{"compound": "rhombohedral ZrGe3As4", "space_group": "R-3m", "method": "r2SCAN meta-GGA", "atomic volume [Å³ per atom]": 20.4}
{"compound": "trigonal K2NiF6", "space_group": "P-3m1", "method": "r2SCAN meta-GGA", "atomic volume [Å³ per atom]": 14.1}
{"compound": "trigonal Sb2B3N3", "space_group": "P321", "method": "r²SCAN+rVV10", "atomic volume [Å³ per atom]": 17.8}
{"compound": "galena (PbS)", "space_group": "Fm-3m", "method": "r²SCAN+rVV10", "atomic volume [Å³ per atom]": 26.3, "lab value": "volume 26.06 Å³/atom (250 K, diffraction)"}
{"compound": "cubic Sc3O4", "space_group": "Pm-3m", "method": "DFT (PBEsol)", "atomic volume [Å³ per atom]": 11.3}
{"compound": "YTh3N5", "space_group": "Cmcm", "method": "DFT (PBEsol)", "atomic volume [Å³ per atom]": 16.2}
{"compound": "rhombohedral LaYZnGaGeAsO2", "space_group": "R3m", "method": "r²SCAN+rVV10", "atomic volume [Å³ per atom]": 18.5}
{"compound": "orthorhombic Ba2Sc2O5", "space_group": "Pbam", "method": "r2SCAN meta-GGA", "atomic volume [Å³ per atom]": 15.6}
{"compound": "tetragonal Y2Ag7O2Br7Cl2", "space_group": "I4/mmm", "method": "r2SCAN meta-GGA", "atomic volume [Å³ per atom]": 22.6}
{"compound": "orthorhombic Y2Te3", "space_group": "Immm", "method": "HSE06+D3", "atomic volume [Å³ per atom]": 32.8}
{"compound": "cubic DyPdAgZn", "space_group": "F-43m", "method": "DFT (PBEsol)", "atomic volume [Å³ per atom]": 18.0}
{"compound": "α-USi2", "method": "r2SCAN meta-GGA", "atomic volume [Å³ per atom]": 18.7, "lab value": "volume 18.14 Å³/atom (diffraction)"}
{"compound": "Ni5Ag7Zn2Al2Ge2", "space_group": "P4/mmm", "method": "r2SCAN meta-GGA", "atomic volume [Å³ per atom]": 14.4}
{"compound": "orthorhombic GePS", "space_group": "Pnma", "method": "r2SCAN meta-GGA", "atomic volume [Å³ per atom]": 23.3}
{"compound": "Ag4PbP12", "space_group": "P21/c", "method": "r2SCAN meta-GGA", "atomic volume [Å³ per atom]": 20.5}
{"compound": "rock-salt ScBi", "method": "r2SCAN meta-GGA", "atomic volume [Å³ per atom]": 27.1}
{"compound": "cubic MgMnNi4Ge2", "space_group": "Fd-3m", "method": "r2SCAN meta-GGA", "atomic volume [Å³ per atom]": 12.2}
{"compound": "triclinic Zn7Al2(Br2)2(OH)14Cl2F4", "space_group": "P-1", "method": "r²SCAN+rVV10", "atomic volume [Å³ per atom]": 12.3}
{"compound": "orthorhombic ordered NaMg0.5Zn0.5P", "space_group": "Pna2_1", "method": "r2SCAN meta-GGA", "atomic volume [Å³ per atom]": 18.9}
{"compound": "AgInGa2As2S2", "space_group": "Pmm2", "method": "HSE06 hybrid DFT", "atomic volume [Å³ per atom]": 23.8}
{"compound": "triclinic AlVO4", "space_group": "P-1", "method": "r2SCAN meta-GGA", "atomic volume [Å³ per atom]": 9.2}
{"compound": "tetragonal Al2CO", "space_group": "I-42d", "method": "r²SCAN+rVV10", "atomic volume [Å³ per atom]": 11.1}
{"compound": "hexagonal NaPd3Tl4Pb", "space_group": "P6/mmm", "method": "r2SCAN meta-GGA", "atomic volume [Å³ per atom]": 24.5}
{"compound": "SmNiC2", "space_group": "Amm2", "method": "r2SCAN meta-GGA", "atomic volume [Å³ per atom]": 12.8}